{"compound": "ScNbMnFe", "space_group": "F4̄3m", "method": "PBEsol+SOC", "net spin moment [Bohr magnetons per atom]": 0.10}
{"compound": "NbSn2PtTe7Se", "space_group": "Pm", "system": "-2.25% uniaxial strain along [001], other dimensions held", "method": "MS1", "electronic density of states near the Fermi level (within about 0.4 eV) [states/eV per atom]": 0.514}
{"compound": "NiAu5Ga2Bi2", "space_group": "P3m1", "method": "PET-OMat-S (machine-learned potential)", "remark": "doubtful: it relaxed to a cell whose proportions differ from the given one's by over 8%", "frequency of the lowest Γ-point optical mode (negative values denote imaginary frequencies) [cm⁻¹]": 14.50}
{"compound": "CaZn₇O₈", "space_group": "P3m1", "method": "r²SCAN", "calculated bandgap [eV]": 1.53}
{"compound": "PdAg₂Cu₃Sn₆", "space_group": "P3m1", "method": "rSCAN", "remark": "doubtful: it includes the strain energy of another functional's geometry", "E_form [eV per atom]": -0.04}
{"compound": "m-LaNbO₄", "method": "PBEsol", "remark": "doubtful: the cell's symmetry or starting geometry may have kept it from a lower structure", "effective mass of electrons [m₀]": 2.28}
{"compound": "2H-SiC", "space_group": "P63mc", "system": "started as wurtzite", "method": "LDA", "V/N [Å^3/atom]": 10.3, "expt.": "volume = 10.34 Å³/atom (diffraction)"}
{"compound": "COSe", "space_group": "R3m", "method": "LDA", "directionally averaged hole effective mass (harmonic mean) [m₀]": 1.970}
{"compound": "chalcopyrite BeCN₂", "space_group": "I4̄2d", "method": "HSE03", "calculated direct gap Eg,dir [eV]": 4.934}
{"compound": "Pd2Al3", "space_group": "P63/mmc", "method": "PBEsol", "remark": "doubtful: the cell is unstable against strain in DFT", "C11 [GPa]": 98.01, "C12 [GPa]": 132.6, "C13 [GPa]": 112.0, "C33 [GPa]": 169.6, "C44 [GPa]": 60.93}
{"compound": "CoPt2Cu5", "space_group": "I4/mmm", "method": "r²SCAN", "electronic density of states near the Fermi level (within about 0.2 eV) [states/eV per atom]": 0.342, "largest atomic spin magnetic moment [Bohr magnetons]": 1.961}
{"compound": "LaAgSeSO₈", "space_group": "P3m1", "system": "under biaxial strain of -1.2% in the (0001) plane", "method": "HSE06", "lattice parameter a [Å]": 5.310, "lattice constant c [Å]": 7.764, "ρ_calc [g/cm³]": 4.254, "average nearest-neighbor distance ⟨dNN⟩ [Å]": 1.709, "shortest S–neighbor distance in the first coordination shell [Å]": 1.466, "d_max from S to its first coordination shell [Å]": 1.479}
{"compound": "MgHg₂STe₂", "space_group": "Cm", "method": "HSE06", "effective mass of electrons [m₀]": 0.09}
{"compound": "Sc₂Cu₆Ge", "space_group": "C2/m", "system": "under uniaxial strain of +1.5% in the [100] direction", "method": "MACE-MPA-0 (machine-learned potential)", "V/N [Å^3/atom]": 14.9}
{"compound": "ordered Zr₁.₅Ti₁.₅Pb", "space_group": "P6̄m2", "method": "r2SCAN-L", "electronic density of states near the Fermi level (within about 0.2 eV) [states/eV per atom]": 1.078}
{"compound": "YScN₂", "space_group": "C2/m", "method": "LAK", "calculated direct gap Eg,dir [eV]": 1.222}
{"compound": "C9H5N", "space_group": "P-1", "system": "-0.75% biaxial strain in the (001) plane", "method": "rVV10", "V/N [Å^3/atom]": 10.7, "expt.": "unstrained C9H5N (P-1): volume = 11.57 Å³/atom (173 K, diffraction)"}
{"compound": "V2W3Sn", "space_group": "Cmmm", "method": "PET-OMat-S (machine-learned potential)", "V/N [Å^3/atom]": 15.9}
{"compound": "ordered Si₁.₅Ge₀.₅C", "space_group": "C222", "method": "AM05", "remark": "doubtful: it includes the strain energy of another functional's geometry", "E_form [eV per atom]": 0.21}
{"compound": "Cs2FeSe2", "space_group": "Ibam", "method": "r²SCAN", "remark": "doubtful", "effective mass of electrons [m₀]": 1.51}
{"compound": "Ca₃GeO₅", "space_group": "P4̄3m", "system": "under biaxial strain of -1.5% in the (001) plane, other dimensions fixed", "method": "PBEsol", "remark": "doubtful", "directionally averaged hole effective mass (harmonic mean) [m₀]": 1.890}
{"compound": "TiCu2Zn", "space_group": "P4/mmm", "method": "r²SCAN", "frequency of the lowest Γ-point optical mode (negative values denote imaginary frequencies) [cm⁻¹]": 145.2}
{"compound": "Sc₅HfAg₄", "space_group": "P4/mmm", "method": "PET-OMat-S (machine-learned potential)", "E_form [eV per atom]": -0.22}
{"compound": "BaMnNiAs₂", "space_group": "I4̄m2", "system": "FM configuration", "method": "PBEsol", "net spin moment [Bohr magnetons per atom]": 0.57}
{"compound": "AgIn₃Sb₃", "space_group": "I4mm", "system": "pressurized to 3 GPa", "method": "PBEsol", "(V − V0)/V0 [%]": -4.640}
{"compound": "Mg₂Sc₃GaO₈", "space_group": "R3̄m", "method": "SevenNet-0 (machine-learned potential)", "V/N [Å^3/atom]": 11.9}
{"compound": "Ba3SrCu4O8", "space_group": "Cm", "system": "+3% biaxial strain in the (010) plane, other dimensions held", "method": "r²SCAN", "remark": "doubtful", "elastic strain energy [meV/atom]": 16.89}
{"compound": "ordered Sr₁.₅Ca₁.₅Zn", "space_group": "Pmmm", "method": "PET-OMat-S (machine-learned potential)", "V/N [Å^3/atom]": 37.6}
{"compound": "wurtzite CdS", "system": "under biaxial strain of -2% in the (101̄0) plane", "method": "PBEsol", "frequency of the lowest Γ-point optical mode (negative values denote imaginary frequencies) [cm⁻¹]": 38.13}
{"compound": "Sr3LaSe4", "space_group": "Cmmm", "method": "WC", "remark": "doubtful: it includes the strain energy of another functional's geometry", "E_form [eV per atom]": -2.15}
{"compound": "Zn₄P₆N₁₂S", "space_group": "I4̄3m", "system": "under uniaxial strain of -4.5% in the [111] direction", "method": "PBE0", "calculated bandgap [eV]": 6.55}
{"compound": "W5Ni", "space_group": "Cmmm", "method": "EAM (force field)", "remark": "without LO-TO splitting", "highest optical phonon frequency at Γ [cm⁻¹]": 230}